Calculated properties

Task: estimate the PET-MAD-S 1.6 (machine-learned potential) result for Ca3S2Se (P-3m1).
Answer: volume per atom 24.2 Å³ per atom

Q: What does vdW-DF-cx give for NaLiCdSnTe4 (I-4)?
A: The volume per atom is 35.2 Å³ per atom.

Measurements on unstrained Ba3V2O8 (R-3m) find a volume of 15.79 Å³/atom (diffraction).
Task: estimate the r²SCAN+D3(BJ)-ATM+SOC result for barium orthovanadate (Ba3V2O8) (R-3m) (+1.5% uniaxial strain parallel to [1-100]).
Answer: volume per atom 15.8 Å³ per atom

Task: estimate the PBEsol result for Rb2ScInBr6 (R-3).
Answer: volume per atom 35.4 Å³ per atom

Q: What does r2SCAN give for Na2MgH4 (I4/mmm)?
A: The volume per atom is 12.2 Å³ per atom.

Q: What does r2SCAN give for Pb2MgSe2Te (Immm)?
A: The volume per atom is 28.2 Å³ per atom.

Q: What does r²SCAN-L give for AuGaO2 (R-3m) (at 5 GPa)?
A: The volume per atom is 11.9 Å³ per atom.

Q: What does SCAN+rVV10 give for ordered MnIn0.5Ga0.5 (P4/mmm) (remark: doubtful)?
A: The volume per atom is 15.7 Å³ per atom.

Task: estimate the PET-OMAD-S (machine-learned potential) result for Hf4BN3 (Pm-3m).
Answer: volume per atom 11.9 Å³ per atom

Task: estimate the HSE06 result for Sc3Ni2Hg (P4/mmm).
Answer: volume per atom 17.6 Å³ per atom

Q: What does optB88-vdW give for AuGeAs2 (C2/m) (+1.5% equibiaxial strain in (010))?
A: The volume per atom is 21.2 Å³ per atom.

Q: What does r²SCAN+rVV10 give for Ag2In (Fd-3m)?
A: The volume per atom is 19.6 Å³ per atom.

Q: What does MACE-MPA-0 (machine-learned potential) give for InCu3O2 (R-3m) (under 10 GPa pressure) (remark: doubtful: it relaxed to a cell whose proportions differ from the given one's by over 8%)?
A: The volume per atom is 13.9 Å³ per atom.

Task: estimate the PBEsol+D3 result for NaSrBi (F-43m).
Answer: volume per atom 37.0 Å³ per atom

Q: What does HSE06+D3(BJ) give for MgB2F8 (C2/m) (remark: doubtful)?
A: The volume per atom is 11.7 Å³ per atom.

Task: estimate the PET-OMat-S (machine-learned potential) result for Rh3Ir (Pm-3m) (-3% uniaxial strain parallel to [001]).
Answer: volume per atom 14.0 Å³ per atom

Task: estimate the PBEsol result for RbK2H2F (I4/mmm) (-0.75% equibiaxial strain in (001)).
Answer: volume per atom 21.6 Å³ per atom

Q: What does PET-OMat-S (machine-learned potential) give for Ga3Al3P4As2 (P3m1)?
A: The volume per atom is 21.8 Å³ per atom.

Experiment gives GeS (Pnma) a volume of 20.54 Å³/atom (diffraction).
Task: estimate the r2SCAN result for rock-salt germanium(II) sulfide.
Answer: volume per atom 19.6 Å³ per atom

Task: estimate the PBEsol result for barium monoxide (BaO) (P6_3/mmc).
Answer: volume per atom 24.1 Å³ per atom

Q: What does r²SCAN+SOC give for WTa5C6 (C222)?
A: The volume per atom is 13.7 Å³ per atom.

Q: What does r2SCAN give for Al3Si (Pm-3m)?
A: The volume per atom is 15.4 Å³ per atom.

Q: What does BEEF-vdW give for AlInWO6 (P312) (+1% biaxial strain in the (10-10) plane)?
A: The volume per atom is 11.0 Å³ per atom.

Q: What does vdW-DF-C09 give for Cd2HgZnS4 (R3m) (+1% uniaxial strain parallel to [1-100])?
A: The volume per atom is 23.9 Å³ per atom.

Task: estimate the PBEsol result for Mg3ZnTe4 (I-42m).
Answer: volume per atom 32.0 Å³ per atom

Q: What does r2SCAN give for Sc2O2ClBr (P4mm)?
A: The volume per atom is 17.7 Å³ per atom.

Q: What does vdW-DF2 give for ZrHf2O (Cmmm)?
A: The volume per atom is 18.4 Å³ per atom.

Task: estimate the r2SCAN result for KVOBr3Cl (P1).
Answer: volume per atom 26.9 Å³ per atom

Q: What does MACE-MPA-0 (machine-learned potential) give for Ga3Al3P2Sb4 (P3m1)?
A: The volume per atom is 27.0 Å³ per atom.

Task: estimate the MACE-MPA-0 (machine-learned potential) result for BaLa2Co (R3m).
Answer: volume per atom 37.0 Å³ per atom

Task: estimate the PBEsol result for Cs2Ga2Br5Cl (P1).
Answer: volume per atom 37.7 Å³ per atom

Q: What does HSE06 give for CuGaSeTe (I2_12_12_1)?
A: The volume per atom is 24.9 Å³ per atom.